DFT results

We ran DFT-r2SCAN on double perovskite strontium yttrium ruthenate and found that its volume is 14 Å³/atom.

We ran DFT-r2SCAN on Li3Fe4S7 (space group R3) and found that its volume is 20 Å³/atom.

When Sr₂Ca₂Al₅ (space group P6₃/mmc, No. 194) is calculated with DFT-r2SCAN, the volume is 27 Å³/atom.

We ran DFT-PBE on Ba2OI2 (space group Ibam) and found that its volume is 37 Å³/atom.

We ran DFT-r2SCAN on Mn₂VN₄ (space group Fd3̄m, No. 227) and found that its volume is 10 Å³/atom.

We ran DFT-PBE on Cs2ZrF6 (space group P-3m1) and found that its volume is 21 Å³/atom. Experiment gives Cs2ZrF6 (P-3m1) a volume of 19.81 Å³/atom (diffraction).

When LaCCl (space group C2/m, No. 12) is calculated with r2SCAN+rVV10, the volume is 23 Å³/atom.

When AgFe₃Se₅ (space group Cm, No. 8) is calculated with DFT-r2SCAN, the volume is 24 Å³/atom.

When CuV2O6 (space group P-1) is calculated with r2SCAN+U, the volume is 12 Å³/atom.

We ran DFT-PBE on CrPdPt (space group P4mm, No. 99) and found that its volume is 15 Å³/atom.

When CaCdO₂ (space group P6₃/mmc, No. 194) is calculated with r2SCANh, the volume is 13 Å³/atom.

We ran DFT-r2SCAN on GdB₉ (space group Pm3̄m, No. 221) and found that its volume is 9 Å³/atom.

When zirconium molybdate (space group P3̄m1, No. 164) is calculated with r2SCAN+rVV10, the volume is 15 Å³/atom. In the lab, ZrMo2O8 (C2/c) shows a volume of 13.00 Å³/atom (diffraction).

We ran DFT-r2SCAN on alpha-quartz beryllium fluoride (space group P3₁21, No. 152) and found that its volume is 11 Å³/atom. Measurements on it find a volume of 11.21 Å³/atom (100 K, diffraction).

We ran DFT-r2SCAN on TbNiGe3 (space group Cmmm) and found that its volume is 18 Å³/atom.

When LiBa2Cd (space group Fm-3m) is calculated with DFT-r2SCAN, the volume is 40 Å³/atom.